DFT results

Task: estimate the r2SCAN result for the (100) surface of NbCuAl [I4mm] (5.7 Å film).
Answer: calculated band gap 0.00 eV

Task: estimate the r2SCAN result for SnTi3 [Pm-3m, no. 221].
Answer: lattice constant a 4.155 Å

Q: What does PBEsol+SOC give for the (010) surface plane of monoclinic wolframite-type copper tungstate [P2/c, no. 13] (5.5 Å thick film) (remark: not the ground state)?
A: The net magnetic moment is 0.15 μB per atom.

Q: What does PET-OMat-S (machine-learned potential) give for HfSbY [P4/nmm, no. 129]?
A: The lowest optical phonon at the zone centre (negative if imaginary) is 82.45 cm⁻¹.

Task: estimate the PBEsol result for Lu2Pt [Pnma, no. 62].
Answer: formation energy -0.95 eV per atom

Task: estimate the vdW-DF-cx result for NiPdSe2 [Pnnm, no. 58].
Answer: density of states within about 0.4 eV of the Fermi level 0.676 states/eV per atom

Task: estimate the HSE06 result for a neutral Eu self-interstitial in EuO2Rb [R-3m, no. 166] (28-atom simulation cell, with respect to the elemental phases) (remark: doubtful: it includes the strain energy of another functional's geometry).
Answer: formation energy 3.52 eV

Task: estimate the PBEsol result for AgPt [R-3m, no. 166].
Answer: formation energy -0.01 eV per atom

Q: What does evGW0@r2SCAN give for a Te-on-Mo substitution (site 1 of 2) in β′-molybdenum trioxide (1 in every 8 substituted) (remark: doubtful: the k-mesh, or the interpolation on it, may be too coarse)?
A: The calculated widest gap near the Fermi level is 2.930 eV and the calculated gap between filled and empty levels is 2.930 eV.
Experimentally, undoped MoO3 (Pnma) has a band gap of 2.8 eV (powder, diffuse reflectance).

Q: What does rMS-RPBEl give for the (10-10) surface of SrCa2MgAu4 [R-3m] (7.2 Å film) (remark: doubtful: it includes the strain energy of another functional's geometry)?
A: The surface energy is 0.62 J/m².

Q: What does r2SCAN give for Li substituting for Ti (3-fold site) in TiO [P-62m] (1 in 18)?
A: The density of states within about 0.4 eV of the Fermi level is 0.233 states/eV per atom.

Task: estimate the r2SCAN result for the (010) surface of GaAl2AsSb2 [Cm] (6.4 Å film).
Answer: ionization potential 5.17 eV